First-principles data

* Si [I-43m]: optB86b-vdW computed direct gap E_g,dir 1.390 eV; vs experimental value: Si (Fd-3m): smallest direct gap 3.43 eV (0 K, at zone centre)
* CaF2-type CoSi₂, -1% biaxial strain in the (001) plane: DFT-PBEsol DOS within ~0.2 eV of E_F 0.338 states/eV per atom, avg. Fermi velocity v_F 7.534 10⁵ m/s, E_strain 1.824 meV/atom, average in-plane stress (σ_xx + σ_yy)/2 (tensile > 0) -2.288 GPa
* LaNO₄ [I4₁/amd]: DFT-PBE cell parameter a 7.089 Å, lattice constant c 6.039 Å, calculated density 4.748 g/cm^3, average nearest-neighbor distance 1.572 Å
* cubic BaTiO3 [Pm-3m]: DFT-PBEsol (remark: doubtful) lowest optical phonon frequency at Γ (imaginary shown as negative) -197.4 cm-1
* NbWTe₄ [P-6m2]: rev-vdW-DF2 average volume per atom 26.0 A^3/atom
* ordered NiGe₀.₅Si₀.₅ [Pmm2], +2% uniaxial strain along [100]: DFT-PBE cell parameter a 3.269 Å, b lattice parameter 3.202 Å, lattice constant c 4.801 Å, calculated density 7.206 g/cm^3, average nearest-neighbor distance 2.367 Å, shortest center-to-vertex distance in the Si coordination polyhedron 2.336 Å
* CuAlCl₂Br₂ [Cm], +1% uniaxial strain along [010]: PBE+D3(BJ) maximum distance from Cl to its first-shell neighbors 2.382 Å, average transverse strain -0.248 %
* TiSi4C5 [R3m]: r2SCAN+rVV10 (remark: doubtful: it includes the strain energy of another functional's geometry) ΔE_f -0.29 eV per atom
* ordered Ge₀.₄Si₀.₆ [Imm2]: DFT-HSE06 computed direct gap E_g,dir 0.960 eV
* LaZn5 [P6/mmm]: DFT-PBE ΔE_f -0.31 eV per atom; vs experimental value: formation enthalpy -0.325 eV per atom (give or take 0.039, at 298 K, by solution calorimetry in tin)
* ordered Sn₀.₅Ge₀.₅ [P6₃mc]: GFN1-xTB (tight binding) shear modulus (VRH average) 23.19 GPa, modulus of elasticity (Hill average) 62.19 GPa, relative energy E_rel (reference: C2/m structure) 270.7 meV/atom
* ordered Ta₀.₅Nb₀.₅C [P4/mmm], on the lattice of TaNbN2: DFT (LDA) avg. Fermi velocity v_F 9.038 10⁵ m/s
* ZnSiO₃ [Pnma]: SevenNet-0 (machine-learned potential) (remark: without LO-TO splitting) highest Γ-point phonon frequency 837 cm-1
* Sc₂Zn₂CP₂ [P-6m2], -2.4% biaxial strain in the (0001) plane: PET-MAD-S 1.6 (machine-learned potential) average volume per atom 16.3 A^3/atom
* Y2ScIn3N6 [C2]: DFT-r2SCAN shortest center-to-vertex distance in the N coordination polyhedron 2.282 Å, maximum distance from N to its first-shell neighbors 2.455 Å
* TiSnS4 [P-3m1], +2.4% biaxial strain in the (0001) plane: GW (G0W0 from PBE) computed VBM–CBM gap 1.08 eV